Crystal & Space group & System & Method & Remark & Result & observed \\
\hline
Hf$_3$SiO$_8$ & I-42m, No. 121 & - & r2SCAN+rVV10 & - & volume 10.5 Å³ per atom & - \\
Ca$_3$Si$_3$O$_8$(OH)$_2$ & P-1, No. 2 & - & r2SCAN & - & volume 11.6 Å³ per atom & volume = 11.67 Å³/atom (diffraction) \\
Sr3Ni2O6 & I4/mmm & - & r2SCAN & - & energy of formation -2.17 eV per atom & - \\
RbY$_3$S$_4$ & R-3m, No. 166 & - & r2SCAN & - & energy of formation -2.20 eV per atom & - \\
alpha-WB & I41/amd & - & r2SCAN & - & bulk modulus 362 GPa & bulk modulus = 381 GPa (powder, radial X-ray diffraction in a diamond anvil cell to 36 GPa) \\
Sm$_3$AuO$_6$ & P-1, No. 2 & - & r2SCANh & 4f levels left out & theoretical band gap 3.19 eV & - \\
2H-SiC & P63mc & - & r2SCAN & - & shear modulus 201 GPa; Young's modulus 466 GPa & SiC (4-layer polytype, P63mc): Young's modulus = 453 GPa (ceramic, mixed 4H/6H, powder with 1.69 wt% O, 3.20 g/cm3); SiC (phase not stated): shear modulus = 170 GPa (polycrystal, 298 K) \\
Zr$_2$PtSi$_2$ & Immm, No. 71 & - & r2SCAN & - & energy of formation -1.10 eV per atom & - \\
half-Heusler HfNiSn & F-43m & - & HSE06 & - & theoretical least direct gap 1.50 eV & - \\
La$_2$AlTe & Cmcm, No. 63 & - & r2SCAN & - & shear modulus 29 GPa; Young's modulus 74 GPa & - \\
barium tritelluride (BaTe$_3$) & P-42$_1$m, No. 113 & gap: HSE06, wavelength: 589, thickness: 500 & r2SCAN with spin-orbit coupling, by independent particles and with the shift to HSE06's gap, at long wavelengths & - & long-wave refractive index by independent particles with spin-orbit coupling 3.24; long-wave birefringence by independent particles with spin-orbit coupling 0.066 & - \\
Sr$_4$Ti$_3$O$_{10}$ & I4/mmm, No. 139 & - & r2SCAN & - & electronic permittivity by r2SCAN 5.09 & electronic permittivity = 4.7 (powder, infrared reflectivity fit) \\